Compound & Symmetry & Theory & Result & experiment \\
\hline
orthorhombic Bi$_2$Se$_3$ & - & r²SCAN+rVV10 & electron mass (along b) 0.34 m_e; electron mass (along c) 0.46 m_e; electron mass (along a) 0.54 m_e & Bi2Se3 (R-3m): electron mass = 0.24 m_e (single crystal, along c, 60 K, photon-energy-dependent ARPES); Bi2Se3 (rhombohedral tetradymite-type, R-3m): electron mass = 0.124 m_e (single crystal, in the basal plane, temperature dependence of Shubnikov-de Haas oscillation amplitude) \\
FeTlBr$_4$ & #52 & r²SCAN+U+rVV10 & electron mass (along a) 11 m_e; electron mass (along c) 14 m_e & - \\
Ag$_5$Li$_3$F$_8$ & #166 & r²SCAN & electron mass (in the ab plane) 0.62 m_e; electron mass (along c) 0.56 m_e & - \\
Ru$_4$Ti$_3$Ba$_2$O$_{18}$ & #14 & r²SCAN & electron mass (along c) 0.74 m_e; electron mass (along b) 2.9 m_e & - \\
CuBaF$_4$ & #140 & r²SCAN & electron mass (in the ab plane) 27 m_e & - \\
ZnMnSnO4 & P4122 & r²SCAN+U & electron mass (in the ab plane) 0.28 m_e; electron mass (along c) 0.29 m_e & - \\
Rh$_3$Li$_2$NaO$_6$ & #12 & r²SCAN & electron mass (along b) 0.92 m_e; electron mass (at 16° from the normal to the ab plane) 1.4 m_e; electron mass (at 16° from a) 3.2 m_e & - \\
BaMgNiF6 & P-31c & r²SCAN+U & electron mass (in the ab plane) 26 m_e & - \\
Sn2VBr6 & P21/c & r²SCAN+U+rVV10 & electron mass (at 5° from c) 0.28 m_e; electron mass (at 5° from the normal to the bc plane) 3.1 m_e; electron mass (along b) 3.6 m_e & - \\
RhCs$_2$Br$_4$F$_2$ & #139 & r²SCAN+rVV10 & electron mass (in the ab plane) 8.7 m_e; electron mass (along c) 5.7 m_e & - \\
Rh$_3$NiNa$_3$S$_8$ & #166 & r²SCAN & electron mass (in the ab plane) 0.65 m_e; electron mass (along c) 0.91 m_e & - \\
ZnNa$_2$Ge$_2$S$_6$ & #9 & r²SCAN & electron mass (along b) 0.45 m_e; electron mass (at 8° from a) 0.74 m_e; electron mass (at 8° from the normal to the ab plane) 2.3 m_e & - \\
RhHg$_2$KF$_8$ & #10 & r²SCAN & electron mass (along b) 0.60 m_e; electron mass (at 8° from a) 0.71 m_e; electron mass (at 8° from the normal to the ab plane) 0.95 m_e & - \\
Na5V2N5 & C2/m & r²SCAN & electron mass (along b) 1.6 m_e; electron mass (at 5° from c) 7.3 m_e; electron mass (at 5° from the normal to the bc plane) 17 m_e & - \\
C3H8ON2 & Fdd2 & r²SCAN+rVV10 & electron mass (along a) 0.86 m_e; electron mass (along c) 0.95 m_e; electron mass (along b) 1.0 m_e & - \\
C$_5$H$_5$Br$_5$ & #14 & r²SCAN+rVV10 & electron mass (at 6° from [101]) 1.7 m_e; electron mass (along b) 5.9 m_e; electron mass (at 9° from [10−1]) 8.1 m_e & - \\